Simulation summary

According to GGA-PBEsol, RuIrO4 (Pmn21) (+2.4% biaxial strain in the (001) plane) (remark: doubtful: the average over energy may be far from the value at the Fermi level itself, and can even change the other way) has a DOS within ~0.4 eV of EF of 0.516 states/eV per atom.

At the r²SCAN level, SrCa₂N₂ (P-3m1, no. 164) shows a mean atomic volume of 18.6 Å^3/atom.

According to HSE, Au5Al (P4/mmm) (remark: doubtful: it includes the strain energy of another functional's geometry) has a ΔHf of -0.14 eV/atom.

Experimentally, C12H10Cl2HgN2O4 (P-1) has a = 3.83, b = 6.563, c = 14.583 Å (single crystal, 298 K, single-crystal X-ray diffraction, on the paper's own axes). According to HSE06+D3, C₁₂H₁₀Cl₂HgN₂O₄ (P-1, no. 2) (-3% biaxial strain in the (001) plane) has a unit-cell edge length a of 3.742 Å, a unit-cell edge length b of 6.175 Å, a lattice constant c of 15.08 Å, a mass density of 2.541 g/cm^3, a mean distance to the closest neighbouring atom of 1.256 Å and a minimum distance from Hg to its nearest neighbors of 2.398 Å.

According to PBEsol+DMFT, VMoS₂Te₂ (R3m, no. 160) (on the lattice of WMoS2Te2) has a maximum long-time d-shell magnetic moment in the paramagnetic phase of 0.669 μB, a largest equal-time local magnetic moment of any d shell of 1.930 μB and a quasiparticle mass renormalisation of 1.631.

According to GGA-PBEsol, HfWMn₄ (F-43m, no. 216) (+3% uniaxial strain along [111]) (remark: doubtful: the average over energy may be far from the value at the Fermi level itself, and can even change the other way) has a DOS within ~0.2 eV of EF of 1.622 states/eV per atom.

According to GGA-PBEsol, Ag2TcF6 (P-3m1) has a mean atomic volume of 12.6 Å^3/atom.

At the HSE level, Ba4SrCaN2Bi2 (Cmmm) shows a calculated lowest direct band-gap energy E_dir of 0.240 eV.

According to r²SCAN, Nb₁₂InAl₃ (Pmmm, no. 47) (+1.5% uniaxial strain along [010]) has a unit-cell edge length a of 5.182 Å, a unit-cell edge length b of 5.314 Å, a lattice constant c of 10.35 Å, a mass density of 7.638 g/cm^3, a mean distance to the closest neighbouring atom of 2.613 Å and a minimum distance from Nb to its nearest neighbors of 2.476 Å.

Experiment gives RuAl2 (orthorhombic TiSi2 type, Fddd) a = 8.011, b = 4.716, c = 8.788 Å (ceramic, powder XRD, on the paper's own axes). Experiment gives unstrained RuAl2 (Fddd) a density of 6.206 g/cm³ (X-ray). According to HSE, C54 RuAl₂ (+2.4% uniaxial strain along [010]) has a unit-cell edge length a of 4.675 Å, a unit-cell edge length b of 8.157 Å, a lattice constant c of 8.712 Å, a mass density of 6.199 g/cm^3, a mean distance to the closest neighbouring atom of 2.554 Å and a minimum distance from Ru to its nearest neighbors of 2.554 Å.

According to EAM (force field), Co₂Pt₂Ni₃ (C2/m, no. 12) has a minimum optical phonon frequency ω_min at the Γ point (imaginary modes negative) of 83.21 cm-1.

At the r²SCAN level, Fe4PdAl2 (R-3m) (at 2 GPa) shows a DOS within ~0.2 eV of EF of 0.510 states/eV per atom, a DOS spin polarization near EF of -28.20 % and a max. atomic spin moment ms of 2.532 μB.